barium monoferrite (space group I41/a)
functional: DFT-r2SCAN
maximum local magnetic moment: 2.47 μ_B
saturation magnetization: 0.00 T
energy gain of the FM state over the most stable alternative spin configuration: -53 meV per magnetic atom
experimental value: BaFe2O4 (Cmc21): ordered moment 4.58 μB (for Fe)

Ag2FeGaTe4 (space group P-4m2)
functional: r²SCAN+rVV10
maximum local magnetic moment: 3.42 μ_B
saturation magnetization: 0.00 T
energy gain of the FM state over the most stable alternative spin configuration: -314 meV per magnetic atom

CaMnAl2O6 (space group P212121)
functional: r²SCAN+U
remark: the magnetic order is undecided
maximum local magnetic moment: 2.63 μ_B
saturation magnetization: 0.00 T
energy gain of the FM state over the most stable alternative spin configuration: 0.0 meV per magnetic atom

CuV2S4 (space group F-43m)
functional: DFT-PBEsol
remark: the magnetic order is undecided
maximum local magnetic moment: 0.32 μ_B
saturation magnetization: 0.00 T
absolute value of the spin polarization at EF: 0.00 %

CoWO3(CO3) (space group P21/c)
functional: r²SCAN+U
maximum local magnetic moment: 2.64 μ_B
saturation magnetization: 0.00 T
energy gain of the FM state over the most stable alternative spin configuration: -4 meV per magnetic atom

Ti2FeCoSi (space group Cm)
functional: DFT-r2SCAN
maximum local magnetic moment: 2.16 μ_B
saturation magnetization: 0.21 T
absolute value of the spin polarization at EF: 0.00 %
energy gain of the FM state over the most stable alternative spin configuration: 31 meV per magnetic atom

NiPd2Zn (space group I4/mmm)
functional: DFT-r2SCAN
maximum local magnetic moment: 0.87 μ_B
saturation magnetization: 0.00 T
absolute value of the spin polarization at EF: 0.00 %
energy gain of the FM state over the most stable alternative spin configuration: -14 meV per magnetic atom

Hf6FeTe2 (space group P-62m)
functional: DFT-r2SCAN
remark: the magnetic order is undecided
maximum local magnetic moment: 1.19 μ_B
saturation magnetization: 0.04 T
absolute value of the spin polarization at EF: 8 %
energy gain of the FM state over the most stable alternative spin configuration: 7 meV per magnetic atom

NbMoO2 (space group P21/c)
functional: DFT-r2SCAN
remark: the magnetic order is undecided
maximum local magnetic moment: 0.14 μ_B
saturation magnetization: 0.03 T
absolute value of the spin polarization at EF: 11 %
energy gain of the FM state over the most stable alternative spin configuration: 3 meV per magnetic atom

FeTiSiO5 (space group Cc)
functional: r²SCAN+U
maximum local magnetic moment: 3.52 μ_B
saturation magnetization: 0.00 T
energy gain of the FM state over the most stable alternative spin configuration: -8 meV per magnetic atom

Ca3Mo2O7 (space group Cc)
functional: r²SCAN+U
maximum local magnetic moment: 1.05 μ_B
saturation magnetization: 0.00 T
energy gain of the FM state over the most stable alternative spin configuration: -39 meV per magnetic atom

Gd2TaO5 (space group C2/m)
functional: DFT-r2SCAN
maximum local magnetic moment: 6.87 μ_B
saturation magnetization: 0.00 T
energy gain of the FM state over the most stable alternative spin configuration: -3 meV per magnetic atom

Sc3RhB2 (space group Pnma)
functional: DFT-r2SCAN
remark: the magnetic order is undecided
maximum local magnetic moment: 0.20 μ_B
saturation magnetization: 0.10 T
absolute value of the spin polarization at EF: 17 %

Al2RuO5 (space group C2/c)
functional: r²SCAN+U
maximum local magnetic moment: 1.20 μ_B
saturation magnetization: 0.00 T
energy gain of the FM state over the most stable alternative spin configuration: -17 meV per magnetic atom

CrRuTe3 (space group P2/m)
functional: r²SCAN+rVV10
maximum local magnetic moment: 3.78 μ_B
saturation magnetization: 0.30 T
absolute value of the spin polarization at EF: 95 %
energy gain of the FM state over the most stable alternative spin configuration: -6 meV per magnetic atom

V5MoO12 (space group I41md)
functional: r²SCAN+U
maximum local magnetic moment: 1.03 μ_B
saturation magnetization: 0.45 T
absolute value of the spin polarization at EF: 100 %
energy gain of the FM state over the most stable alternative spin configuration: 13 meV per magnetic atom

Sr5Ru3 (space group P-3)
functional: DFT-r2SCAN
remark: the magnetic order is undecided
maximum local magnetic moment: 0.11 μ_B
saturation magnetization: 0.02 T
absolute value of the spin polarization at EF: 11 %

CoTe (space group F-43m)
functional: DFT-r2SCAN
maximum local magnetic moment: 2.20 μ_B
saturation magnetization: 0.00 T
energy gain of the FM state over the most stable alternative spin configuration: -193.2 meV per magnetic atom

ScMo2(BO3)3 (space group P-3c1)
functional: r²SCAN+U
maximum local magnetic moment: 1.82 μ_B
saturation magnetization: 0.00 T
energy gain of the FM state over the most stable alternative spin configuration: -6 meV per magnetic atom

MgRu (space group P63/mmc)
functional: DFT-r2SCAN
remark: the magnetic order is undecided
maximum local magnetic moment: 0.37 μ_B
saturation magnetization: 0.13 T
absolute value of the spin polarization at EF: 45 %
energy gain of the FM state over the most stable alternative spin configuration: 0.0 meV per magnetic atom

Li2Al2CrO5 (space group C2/m)
functional: r²SCAN+U
maximum local magnetic moment: 3.05 μ_B
saturation magnetization: 0.52 T

dilithium cuprate (space group C2/m)
functional: r²SCAN+U
maximum local magnetic moment: 0.66 μ_B
saturation magnetization: 0.00 T
energy gain of the FM state over the most stable alternative spin configuration: -5 meV per magnetic atom
experimental value: Li2CuO2 (Immm): saturation moment per atom 0.198 μB (single crystal, in a saturating field, 1.45 K, pulsed-field magnetization to 60 T); Li2CuO2 (orthorhombic Immm): ordered moment 0.963 μB (single crystal, for Cu, 2 K, single-crystal neutron diffraction)

TaWMn4AlSn (space group R3m)
functional: r²SCAN+rVV10
maximum local magnetic moment: 3.34 μ_B
saturation magnetization: 1.01 T
absolute value of the spin polarization at EF: 4 %
energy gain of the FM state over the most stable alternative spin configuration: 128 meV per magnetic atom

Gd2Zr2O7 (space group Fd-3m)
functional: DFT-r2SCAN
maximum local magnetic moment: 6.86 μ_B
saturation magnetization: 0.00 T
energy gain of the FM state over the most stable alternative spin configuration: -2 meV per magnetic atom

divanadium trioxide (space group P-1)
functional: r²SCAN+U
maximum local magnetic moment: 1.44 μ_B
saturation magnetization: 0.00 T
energy gain of the FM state over the most stable alternative spin configuration: -12.1 meV per magnetic atom
experimental value: V2O3 (monoclinic, C2/c): ordered moment 1.2 μB (for V, antiferromagnetic phase)

Cm6NiSb2 (space group P-62m)
functional: DFT-r2SCAN
maximum local magnetic moment: 7.29 μ_B
saturation magnetization: 2.17 T
absolute value of the spin polarization at EF: 13 %
energy gain of the FM state over the most stable alternative spin configuration: 45 meV per magnetic atom

Ni2HfZrS6 (space group P3m1)
functional: r²SCAN+rVV10
maximum local magnetic moment: 1.20 μ_B
saturation magnetization: 0.01 T
absolute value of the spin polarization at EF: 56 %

CrZn3P4 (space group R-3m)
functional: r²SCAN+rVV10
maximum local magnetic moment: 3.18 μ_B
saturation magnetization: 0.00 T
absolute value of the spin polarization at EF: 0.00 %
energy gain of the FM state over the most stable alternative spin configuration: -59 meV per magnetic atom

Ca5P3 (space group Pnma)
functional: r²SCAN+rVV10
remark: the magnetic order is undecided
maximum local magnetic moment: 0.08 μ_B
saturation magnetization: 0.06 T

AgCuFe2Se4 (space group I-4)
functional: HSEsol
maximum local magnetic moment: 3.68 μ_B
saturation magnetization: 0.00 T

Fe2AlSe4 (space group P-3m1)
functional: DFT-r2SCAN
maximum local magnetic moment: 3.35 μ_B
saturation magnetization: 0.00 T
absolute value of the spin polarization at EF: 0.00 %
energy gain of the FM state over the most stable alternative spin configuration: -289 meV per magnetic atom

YMn2ScO6 (space group P31m)
functional: DFT-r2SCAN
remark: the magnetic order is undecided
maximum local magnetic moment: 3.16 μ_B
saturation magnetization: 0.27 T
energy gain of the FM state over the most stable alternative spin configuration: -67 meV per magnetic atom